Simulation summary

[DFT-HSE06] KAuH3 (I4/mmm, No. 139): calculated smallest direct gap = 2.48 eV
[DFT-HSE06] TaI3Br2 (P-1): calculated Eg = 2.02 eV
[DFT-r2SCAN] ordered Ga0.5Al0.5Te (Pmn21, No. 31): crystal density = 4.43 g/cm3, formation energy ΔEcp relative to the most competing phases = 101 meV atom⁻¹, atomisation energy per atom = 3.10 eV atom⁻¹
[DFT-r2SCAN] Mo7Mn (Im-3m, No. 229): cell volume per atom = 15.3 Å³/atom
[DFT-r2SCAN] LaRhPtGeSi (P4/nmm, No. 129): crystal density = 9.68 g/cm3, formation energy ΔEcp relative to the most competing phases = -17 meV atom⁻¹, atomisation energy per atom = 5.83 eV atom⁻¹, DOS at the Fermi level = 0.37 per eV per atom
[r2SCAN+rVV10] CoSBr (F-43m, No. 216): cell volume per atom = 19.4 Å³/atom
[DFT-r2SCAN] gamma-ZrH (P42/mmc, No. 131): cell volume per atom = 13.1 Å³/atom; vs lab value: volume = 13.01 Å³/atom (diffraction)
[DFT-r2SCAN] CeFe10Al2 (C2/m, No. 12): maximum magnetic moment on an individual atom = 2.79 μB, saturation magnetization = 1.54 T, absolute value of the spin polarization at EF = 53 %
[DFT-r2SCAN] LuYTaVO8 (P2, No. 3): crystal density = 7.41 g/cm3, formation energy ΔEcp relative to the most competing phases = 53 meV atom⁻¹, atomisation energy per atom = 7.01 eV atom⁻¹
[HSEsol] Cs3Sb2I6Cl3 (P-3m1, No. 164): cell volume per atom = 40.1 Å³/atom
[HSEsol] Ba2LuO3F (Pnma, No. 62): calculated Eg = 4.90 eV
[DFT-HSE06] CsNaHgTe2 (I-4m2): calculated smallest direct gap = 1.13 eV
[DFT-PBE] CaB2 (P6/mmm): magnetic moment per atom = 0.00 μB/atom
[r2SCAN+U fit to orders] Cs4Ni2Ti2O9 (C2, No. 5), transition: Néel: Curie-Weiss temperature from energy mapping = -997 K, width of the magnon spectrum from mapping the energies of magnetic orders onto a spin model = 181 meV, spin-wave speed c from a spin model fitted to the energies of magnetic orderings = 68.0 km s⁻¹
[DFT-PBE] Ba2PtAu2 (P-3m1, No. 164): cell volume per atom = 33.9 Å³/atom
[r2SCAN+U] FeTi2MoO7 (P-1, No. 2) (remark: the magnetic order is undecided): maximum magnetic moment on an individual atom = 3.40 μB, saturation magnetization = 0.19 T, energy of the lowest non-ferromagnetic order relative to the ferromagnetic state = -41 meV per magnetic atom